## tetragonal barium indium niobium oxide Ba<sub>2</sub>InNbO<sub>6</sub> in P4/mmm, #123
PET-OMAD-S (machine-learned potential) results
shear modulus (Hill average): 80.43 GPa
Young's modulus (Hill average): 202.9 GPa
elastic constant C11: 284.1 GPa
elastic constant C12: 88.66 GPa
elastic constant C13: 78.81 GPa
elastic constant C33: 224.2 GPa

## rhombohedral indium gallium oxide InGaO<sub>3</sub> in R32, #155, -1.2% equibiaxial strain in (0001)
PET-OMat-S (machine-learned potential) results
volume: 11.5 Å³ per atom
experiment: unstrained InGaO3 (P63/mmc): volume 11.42 Å³/atom (diffraction)

## tetragonal ordered PbS<sub>0.2</sub>Te<sub>0.8</sub> in I4/mmm, #139, +3% uniaxial strain parallel to [100]
GFN1-xTB (tight binding) results
volume: 28.8 Å³ per atom

## LiAg in P3m1
DFT-LDA results
density of states within about 0.2 eV of the Fermi level: 0.344 states/eV per atom
mean Fermi velocity: 9.472 10⁵ m/s

## rhombohedral ordered RuGe<sub>0.25</sub>Si<sub>0.75</sub> in R3, #146, +3.6% equibiaxial strain in (11-20)
r²SCAN results
remark: without LO-TO splitting
top optical phonon: 432 cm⁻¹

## hexagonal AlBNP in P-6m2, #187
r2SCAN+rVV10 results
calculated band gap: 0.53 eV

## tetragonal niobium arsenide NbAs in I4<sub>1</sub>md, #109
GGA-PBEsol results
volume: 17.2 Å³ per atom
experiment: volume 17.39 Å³/atom (diffraction)

## monoclinic Mg<sub>10</sub>GeBi in C2, #5
SevenNet-0 (machine-learned potential) results
shear modulus (Hill average): 7.00 GPa
Young's modulus (Hill average): 19.80 GPa

## YInN2 in P4/nmm, -1.6% uniaxial strain along [110]
vdW-DF-C09 results
calculated smallest direct gap: 0.643 eV

## perovskite CaPdH<sub>3</sub> in Pm-3m, #221
DFT-LDA results
energy of formation: -0.71 eV per atom

## monoclinic InAl<sub>3</sub>P<sub>2</sub>As<sub>2</sub> in Pm, #6, +1.6% equibiaxial strain in (001)
MS2 results
hole mass (harmonic mean over directions): 0.250 m_e

## KCrAs2S7 in C2
mBJ results
net moment: 0.27 μB per atom